| Crystal | Symmetry | System | Method | Remark | Result | measured |
|---|---|---|---|---|---|---|
| hexagonal LaPtP | No. 194 | - | DFT-r2SCAN | - | ρ0 × λ (∥ c) 61.92 10⁻¹⁶ Ω m² | - |
| 1T-VTe2 | P-3m1 | +6.75% shear strain between [1-100] and [11-20] | rVV10 | without LO-TO splitting | highest optical phonon frequency at Γ 249 cm-1 | - |
| B19 WIr | - | -1.5% biaxial strain in the (100) plane | PET-OMat-S (machine-learned potential) | - | average volume per atom 14.9 Å³ per atom | unstrained WIr (Pmma): volume 14.78 Å³/atom (diffraction) |
| monoclinic yttrium pentaphosphide | No. 11 | +1.6% uniaxial strain along [010] | r²SCAN+D3(BJ)-ATM | - | strain energy per atom 2.567 meV per atom; longitudinal stress in uniaxial tension (+) or compression (−) 2.556 GPa | - |
| cubic Ta₃Ag | No. 223 | - | HSE12 | - | computed electronic band gap 0.00 eV | - |
| tetragonal BaZnGa₂Ge | No. 119 | - | r²SCAN+rVV10 | - | computed electronic band gap 0.00 eV | - |
| cubic BaLu₂O₄ | No. 227 | - | DFT-r2SCAN | without LO-TO splitting | highest optical phonon frequency at Γ 593 cm-1 | - |
| tetragonal MgCu₄Zn₂Ga | No. 123 | - | DFT-HSE06 | without LO-TO splitting | highest optical phonon frequency at Γ 278 cm-1 | - |